Compound, Symmetry, System, expt., Functional, Remark, Result
K2Te, Fm-3m, -, -, r2SCAN meta-GGA, -, computed least direct gap 2.63 eV
Ba3MgTa2O9, P-3m1, -, "static permittivity 25 (ceramic, at 10.5 GHz)", RPBE, -, static dielectric constant 43
potassium magnesium carbonate, "R-3m, #166", -, -, r2SCAN+D3, -, isotropic shear modulus 27.4 GPa; isotropic Young's modulus 72.4 GPa; isotropic Poisson's ratio 0.324; elastic constant C11 189 GPa; elastic constant C12 57.7 GPa; elastic constant C13 34.7 GPa
BST50, "Fm-3m, #225", -, -, HSE06+D3, -, formation energy -3.4 eV per atom
rock-salt holmium nitride, -, -, a = 4.874 Å (NaCl type), r2SCAN meta-GGA, -, lattice constant a 4.857 Å
chalcopyrite silver gallium sulfide, -, -, highest zone-centre phonon 368 cm⁻¹ (a transverse E mode), "r2SCAN, harmonic", without LO-TO splitting, highest zone-center phonon frequency 359 cm⁻¹
NaCl-type dysprosium arsenide, -, -, formation enthalpy -78.1 kcal/mol (NaCl structure), vdW-DF-cx, -, formation energy -1.6 eV per atom
B2 HfCo, Pm-3m, -, formation enthalpy -95 kJ/mol (experimental value quoted from Guo and Kleppa), r2SCAN0, -, formation energy -0.6 eV per atom
chalcostibite copper antimony disulfide, -, -, "a = 6.018, b = 3.796, c = 14.495 Å (diffraction, on the paper's own axes)", SCAN, -, lattice constant a 6.081 Å; lattice constant b 3.793 Å; lattice constant c 14.472 Å
rock-salt sodium iodide, -, -, "longitudinal speed of sound 2.731 km/s (NaCl structure, polycrystal, derived from elastic constants and density, VRH average), transverse speed of sound 1.518 km/s (NaCl structure, polycrystal, derived from elastic constants and density, VRH average), Debye temperature 163 K (single crystal, calorimetric, specific heat from 2.4 to 8 K)", revTPSS, -, longitudinal speed of sound 2.74 km/s; transverse speed of sound 1.58 km/s; Debye temperature 160 K
Rb2CuVS4, "Fddd, #70", -, "volume 26.55 Å³/atom (293 K, diffraction)", vdW-DF3-opt2, -, volume 26 Å³ per atom
perovskite terbium manganite, -, geometry optimized at the r²SCAN+rVV10 level, "electronic permittivity 5.07 (orthorhombic distorted perovskite, single crystal, along a, infrared reflectivity)", HSE06 hybrid DFT, on the structure from r²SCAN+rVV10, electronic permittivity 4.95
CsGdZnTe3, "Cmcm, #63", -, -, HSEsol, -, spin moment of Gd 7.04 μB
chromium germanium carbide MAX phase, -, -, "a = 2.95, c = 12.08 Å (MAX phase)", r2SCAN+rVV10, -, lattice constant a 2.998 Å; lattice constant c 11.926 Å
half-Heusler TiPtSn, F-43m, -, volume 19.48 Å³/atom (diffraction), PBE+D3, -, volume 20 Å³ per atom
Rb3Ti3O(PO4)3(P2O7), "Pca21, #29", -, "band gap 3.54 eV (orthorhombic, UV-Vis diffuse reflectance)", r2SCAN meta-GGA, -, computed band gap 3.1 eV
potassium metaborate, "R-3c, #167", -, -, revPBE+D3, -, computed band gap 4.5 eV
antifluorite Li2S, Fm-3m, -, -, r2SCANh, -, computed band gap 4.4 eV
parascandolaite (potassium magnesium fluoride), -, -, "shear modulus 48.8 GPa, Poisson's ratio 0.234 (perovskite, single crystal, 298 K, Hill average of single-crystal constants, ultrasonic pulse), C11 138 GPa, C12 43.6 GPa", GGA-PBE, -, isotropic shear modulus 42.7 GPa; isotropic Young's modulus 105 GPa; isotropic Poisson's ratio 0.235; elastic constant C11 121 GPa; elastic constant C12 38.7 GPa; elastic constant C13 38.7 GPa
europium(II) fluoride, "Fm-3m, #225", -, -, LAK, -, spin moment of Eu 6.81 μB
CsCl-type TiFe, -, -, "Debye temperature 529 K (CsCl type, Mossbauer lattice temperature from 78-295 K slope, bare Fe atom mass assumed, 57Fe Mossbauer recoil-free fraction)", optB86b-vdW, -, longitudinal speed of sound 7.02 km/s; transverse speed of sound 3.84 km/s; Debye temperature 542 K
CaZn2P2, "P-3m1, #164", -, "a = 4.038, c = 6.836 Å (diffraction)", SCAN, -, lattice constant a 4.002 Å; lattice constant c 6.783 Å
Sr2(VO)3(SeO3)5, Pnma, on the r2SCAN+U structure, -, HSE06 hybrid DFT, -, computed band gap 4.0 eV
scacchite (manganese(II) chloride), "R-3m, #166", -, formation enthalpy -482 kJ/mol (298 K), "BEEF-vdW, with its ensemble's spread", -, formation energy -1.4 eV per atom
rock-salt silver bromide, -, -, "bulk modulus 40.6 GPa (rock salt, 298 K, adiabatic, ultrasonic pulse)", OFR2, -, bulk modulus 50 GPa
gamma titanium aluminide, -, -, -, AM05, -, elastic constant C33 176 GPa; elastic constant C44 124 GPa; elastic constant C66 40.5 GPa
PbAlO(BO3), "Pnma, #62", -, -, "HSE06, corrected for spin-orbit coupling", -, computed band gap 4.0 eV
titanium(III) oxychloride, "Pmmn, #59", -, "bulk modulus 31 GPa (orthorhombic layered oxyhalide, ambient-pressure phase, 300 K, synchrotron x-ray powder diffraction)", HSE06+D3, -, bulk modulus 47 GPa
cesium antimony bromide, "P-3m1, #164", -, -, "r2SCAN+rVV10, corrected for spin-orbit coupling", -, formation energy -1.3 eV per atom
γ-indium monoselenide, -, -, "a = 4, c = 24.946 Å (γ-3R, single crystal)", BEEF-vdW, -, lattice constant a 4.128 Å; lattice constant c 26.924 Å
Ba4Ru3O10, "Cmce, #64", -, -, LAK, in its own antiferromagnetic order, net magnetic moment 0.0 μB per atom
ZrS3, P21/m, -, "smallest direct gap 2.57 eV (ZrSe3 type, single crystal, E perpendicular to b, optical absorption)", HSE06+D3, -, computed least direct gap 2.01 eV